DFT results

4H-SiC (space group P6<sub>3</sub>mc, No. 186) (ε<sub>biax</sub> = -1.2% in the (0001) plane) was studied in DFT-LDA, where its volume equals 10 Å^3/atom. Measurements on unstrained SiC (R3m) find a volume of 10.33 Å³/atom (diffraction).
rhombohedral Al<sub>2</sub>Co<sub>5</sub> (space group R-3m, No. 166) was studied in SevenNet-0 (machine-learned potential), where its lowest ω<sub>opt</sub>(Γ) (< 0 if imaginary) equals 133.7 cm-1.
Within DFT (PBEsol), hexagonal Sc<sub>2</sub>GeO (space group P6<sub>3</sub>/mmc, No. 194) is found to have a lowest ω<sub>opt</sub>(Γ) (< 0 if imaginary) of 85.79 cm-1, a phonon resistivity ρ<sub>ph</sub> perpendicular to c at T = 300 K of 30.77 μΩ-cm, a ρ<sub>ph</sub>(300 K) along c of 48.38 μΩ-cm, a dimensionless electron–phonon coupling λ<sub>el</sub>-ph of 0.586 and an electronic mean free path at T = 300 K of 3.967 nm.
Within PET-OMAD-S+D3(BJ) (machine-learned potential), rhombohedral Te<sub>2</sub>Se (space group R3m, No. 160) (ε<sub>biax</sub> = -1.2% in the (0001) plane) is found to have a volume of 27 Å^3/atom.
Within HSE06 hybrid DFT, Ba2Ag2S2Se (space group C2/m) (+3% biaxial strain in the (001) plane) is found to have a volume of 30 Å^3/atom.
Within DFT (PBEsol), body-centered cubic Mo (-3% [001] uniaxial strain) is found to have a phonon resistivity ρ<sub>ph</sub> perpendicular to c at T = 300 K of 5.415 μΩ-cm, a ρ<sub>ph</sub>(300 K) along c of 5.219 μΩ-cm, a dimensionless electron–phonon coupling λ<sub>el</sub>-ph of 0.438 and an electronic mean free path at T = 300 K of 12.26 nm. In the lab, unstrained Mo (Im-3m) shows a resistivity of 5.2 μΩ cm (293 K), a resistivity of 5.2 μΩ cm (bulk) and an electron–phonon coupling constant of 0.41 (by McMillan's formula, inverted McMillan formula from Tc and the Debye temperature).
orthorhombic AgMgCsS<sub>2</sub> (space group Cmme, No. 67) (ε<sub>biax</sub> = -1.5% in the (010) plane) was studied in HSE06 hybrid DFT, where its calculated minimum direct band gap equals 3.340 eV, its total energy per atom referenced to zero strain equals 1.929 meV atom⁻¹ and its average in-plane stress (tensile positive) equals -0.748 GPa.
Within r2SCAN+D4, CsAgI2 (space group P4/nmm) is found to have a volume of 42 Å^3/atom.
Within PET-MAD-S 1.6+D3(BJ) (machine-learned potential), MgCdSTe (space group Pmm2) (-1.5% biaxial strain in the (001) plane) is found to have a volume of 28 Å^3/atom.
BP (space group Fmm2) was studied in r2SCAN+rVV10, where its unit-cell parameter a equals 3.205 Å, its unit cell dimension b equals 7.559 Å, its c-axis lattice parameter equals 5.540 Å, its D<sub>calc</sub> equals 2.068 g/cm^3, its mean distance to the closest neighbouring atom equals 1.848 Å and its average distance from P to its 3 nearest neighbors equals 1.849 Å. Experiment gives BP (F-43m) a density of 2.89 g/cm³.
Within PET-MAD-S 1.6 (machine-learned potential), tetragonal La<sub>2</sub>CaGeN (space group P4/mmm, No. 123) (remark: without LO-TO splitting) is found to have a highest-frequency Γ mode without LO–TO splitting of 355 cm-1.
Within r2SCAN meta-GGA, WMoPt2 (space group P4/mmm) (on the lattice of WMoRh2) is found to have a D(E) averaged from about 0.2 eV below to about 0.2 eV above E<sub>F</sub> of 0.889 states/eV per atom, a mean magnitude of the group velocity on the Fermi surface of 3.863 10⁵ m/s, a directionally averaged bare plasma frequency of 6.347 eV, a Drude ħω_p (ab-plane component) of 6.702 eV, a c-axis Drude plasma frequency of 5.570 eV and a direction-averaged ρλ of 7.295 10⁻¹⁶ Ω m².
Within DFT (PBEsol), LaSc2Al3N6 (space group P3m1) is found to have a volume of 11 Å^3/atom.
monoclinic Cd<sub>2</sub>GeO<sub>4</sub> (space group C2/m, No. 12) was studied in DFT (PBEsol), where its volume equals 12 Å^3/atom. In experiments on Cd2GeO4 (Pnma), the volume is 13.54 Å³/atom (diffraction).
Within HSE06 hybrid DFT, MgCa2AsClI2 (space group Pm) is found to have a volume of 37 Å^3/atom.
tetragonal SnSc<sub>2</sub>MgN<sub>4</sub> (space group I-42m, No. 121) was studied in DFT (PBEsol), where its direction-averaged hole mass m<sub>h</sub> (harmonic mean) equals 1.646 m₀, its Hill-averaged shear modulus G<sub>H</sub> equals 46.41 GPa, its polycrystalline Young's modulus (Hill) equals 124.9 GPa, its elastic tensor component C<sub>11</sub> equals 166.2 GPa and its elastic tensor component C<sub>12</sub> equals 119.5 GPa.